Computed values

Within RPBE, ThOSe (space group P4/nmm) is found to have an a-axis length of 4.060 Å and a c lattice constant of 7.177 Å. Measurements on it find a = 4.04, c = 7.02 Å (PbFCl type).
Within DFT (PBE), γ'-molybdenum monocarbide is found to have an a-axis length of 3.010 Å and a c lattice constant of 10.709 Å. Measurements on MoC (P63/mmc) find a = 2.932, c = 10.97 Å (γ', TiAs type, 298 K).
MgZn2-type HfAl2 was studied in DFT (PBE), where its a-axis length equals 5.254 Å and its c lattice constant equals 8.705 Å. Experimentally, HfAl2 (P63/mmc) has a = 5.25, c = 8.68 Å.
Within r2SCAN+rVV10, weissbergite (thallium antimony sulfide) (space group P-1) is found to have an a-axis length of 6.148 Å, a unit-cell parameter b of 6.319 Å, a c lattice constant of 11.780 Å, a unit cell angle ∠(b, c) of 101.37 °, a unit cell parameter beta of 97.60 ° and a unit-cell parameter γ of 104.03 °. Measurements on it find a = 6.123, b = 6.293, c = 11.838 Å (on the paper's own axes).
Within AM05, tetragonal PbTiO3 (space group P4mm) is found to have an a-axis length of 3.820 Å and a c lattice constant of 4.561 Å. In experiments on it, a = 3.903, c = 4.144 Å (tetragonal perovskite, 298 K).
Within LAK, rock-salt magnesium sulfide (space group Fm-3m) is found to have an a-axis length of 5.208 Å. As measured, it has a = 5.2 Å (298 K, X-ray powder diffraction).
CdI2-type zirconium diselenide was studied in revPBE+D3, where its a-axis length equals 3.708 Å and its c lattice constant equals 5.910 Å. Experiment gives ZrSe2 (P-3m1) a = 3.772, c = 6.128 Å (CdI2 type, single crystal).
Within BEEF-vdW, Ba2GaSe4 (space group P21/c) is found to have an a-axis length of 13.460 Å, a unit-cell parameter b of 6.560 Å, a c lattice constant of 21.179 Å and a unit cell parameter beta of 104.56 °. When Ba2GaSe4 (P21/c) is measured, a = 13.239, b = 6.431, c = 20.643 Å (single crystal, single-crystal X-ray diffraction, on the paper's own axes).
α-Na2B4O7 (space group P-1) was studied in optB86b-vdW, where its a-axis length equals 6.533 Å, its unit-cell parameter b equals 8.588 Å, its c lattice constant equals 10.483 Å, its unit cell angle ∠(b, c) equals 93.41 °, its unit cell parameter beta equals 94.89 ° and its unit-cell parameter γ equals 90.61 °.
HgIn2Te4 (space group I-42m) was studied in rev-vdW-DF2, where its a-axis length equals 6.247 Å and its c lattice constant equals 12.688 Å. As measured, it has a = 6.186, c = 12.37 Å (defect stannite).
monoclinic germanium phosphide (space group C2/m) was studied in r2SCAN+rVV10, where its a-axis length equals 15.566 Å, its unit-cell parameter b equals 3.632 Å, its c lattice constant equals 9.319 Å and its unit cell parameter beta equals 103.15 °. As measured, GeP (C2/m) has a = 15.195, b = 3.634, c = 9.194 Å (single crystal, single-crystal X-ray diffraction, on the paper's own axes).
Within DFT (r2SCAN), NiTa2O6 (nickel tantalate) (space group P42/mnm) is found to have an a-axis length of 4.729 Å and a c lattice constant of 9.089 Å. Measurements on NiTa2O6 (P42/mnm) find a = 4.722, c = 9.15 Å (diffraction).
Within HSE06+D3, TiBr2 (titanium dibromide) (space group P-3m1) is found to have an a-axis length of 3.792 Å and a c lattice constant of 6.088 Å. In experiments on it, a = 3.629, c = 6.492 Å (CdI2 type).
KBO2 (potassium metaborate) (space group R-3c) was studied in LAK, where its a-axis length equals 12.720 Å and its c lattice constant equals 7.159 Å. Experimentally, it has a = 12.79, c = 7.33 Å.
Within vdW-DF2, paramelaconite (Cu4O3) is found to have an a-axis length of 6.087 Å and a c lattice constant of 10.054 Å. In experiments on it, a = 5.837, c = 9.932 Å.
KIO4 (potassium periodate) (space group I41/a) was studied in HSE06+D3, where its a-axis length equals 5.696 Å and its c lattice constant equals 12.367 Å. As measured, it has a = 5.726, c = 12.607 Å (single crystal, 297 K, single-crystal X-ray diffraction).